HfSn₂GeO₈ (Pm) by DFT-PBE => conduction-band effective mass 0.33 mₑ
Pt3NiGe2Si2 (Pm), +3% biaxial strain in the (001) plane by PET-OMat-S (machine-learned potential) => E_strained − E_unstrained 17.32 meV/atom, direction-averaged in-plane stress σip (positive for tension) 5.664 GPa
WReSe₄ (P6̄m2) by DFT-PBE => magnetic moment per atom 0.00 μB per atom
SrPd₂As₂ (I4/mmm) by DFT-PBEsol => mean atomic volume 19.5 Å³ per atom
CsCuO (Cmcm) by DFT-PBEsol => cell parameter a 5.910 Å, lattice parameter c 4.967 Å, D_calc 4.621 g/cc, average nearest-neighbor distance 2.219 Å; vs experiment: a = 5.899, b = 10.238, c = 5.086 Å (diffraction, on the paper's own axes)
MgVPBr (Pmm2) by WC (remark: doubtful: it includes the strain energy of another functional's geometry) => enthalpy of formation -0.33 eV/atom
body-centered cubic niobium by LAK => density of states N(E) averaged over approximately EF ± 0.2 eV 1.524 states/eV per atom, average electron speed at the Fermi level 5.469 10⁵ m/s
MgCdTe2 (R3m), -0.75% biaxial strain in the (0001) plane by PET-OMat-S (machine-learned potential) => E_strained − E_unstrained 0.748 meV/atom, direction-averaged in-plane stress σip (positive for tension) -0.454 GPa